fcc aluminum / EAM (force field) / mean atomic volume 17 A^3/atom; vs experiment: volume = 16.41 Å³/atom (diffraction)
Ba2HfSi2O8 (P4bm) / LDA (remark: doubtful) / orientationally averaged effective hole mass (harmonic average) 3.284 m_e
cubic aluminum nitride (F-43m, #216) / r2SCAN+rVV10 (remark: doubtful: it includes the strain energy of another functional's geometry) / formation energy per atom -1.7 eV atom⁻¹; vs experiment: AlN (wurtzite, P63mc): formation enthalpy = -318.4 kJ/mol (300 K)
MnVAs2Br2 (Pm, #6), at 1.5 GPa / PBEsol / a 5.690 angstrom / b lattice parameter 3.395 angstrom / unit-cell edge length c 6.036 angstrom / ρ 5.918 g/cm3 / avg. NN distance rNN 2.419 angstrom / minimum first-shell distance around As 2.345 angstrom
MoTe4Br, atomically thin sheet, -1% in-plane uniaxial strain perpendicular to the shortest lattice vector / PBE / theoretical minimum direct band gap 1.079 eV
Li2PBiO6 (R3, #146) / MACE-MPA-0 (machine-learned potential) / elastic stiffness c44 6.31 GPa / Poisson's ratio νH in the Hill approximation 0.315
InAlSb2 (Pmn21, #31), under biaxial strain of +0.75% in the (100) plane / PBEsol / lowest optical phonon frequency at Γ (imaginary shown as negative) 28.40 cm⁻¹
HfVSiGe (Pmm2, #25) / PBE / ρ 8.543 g/cm3 / avg. NN distance rNN 2.581 angstrom / a 3.674 angstrom / b lattice parameter 7.519 angstrom / unit-cell edge length c 4.646 angstrom / avg. NN distance at the V site (12 neighbors) 2.795 angstrom
W4S5Se3 (Cm, #8), Cm atomic arrangement with 35% mixed pairs / LDA (remark: doubtful: it includes the strain energy of another functional's geometry) / E − E(Cm order, 50% unlike pairs) 5.864 meV/atom
KLaHfPbO6 (F-43m, #216) / PBEsol (remark: doubtful) / theoretical band gap Eg 2.8 eV
TaNbN2 (Imm2, #44) / PBE / ΘD (elastic) 685.0 K
Zn6S3SeTe2 (Pmm2) / MACE-MPA-0 (machine-learned potential) / mean atomic volume 24 A^3/atom
Al4HfTiO10 (Amm2, #38) / r2SCAN / a 9.919 angstrom / b lattice parameter 3.611 angstrom / unit-cell edge length c 9.432 angstrom / ρ 4.859 g/cm3 / avg. NN distance rNN 1.863 angstrom / minimum first-shell distance around O 1.801 angstrom
rutile NiF2 (P42/mnm), -0.8% biaxial strain in the (001) plane / PBE+U / net magnetization 0.0 Bohr magnetons per atom
Ag2Sb (R-3m, #166) / PET-OMAD-S (machine-learned potential) / lowest optical phonon frequency at Γ (imaginary shown as negative) 50.79 cm⁻¹
HfV3Si8 (Amm2, #38), ε_[001] = +0.75%, uniaxial / rSCAN / electronic density of states near the Fermi level (within about 0.4 eV) 0.469 states/eV per atom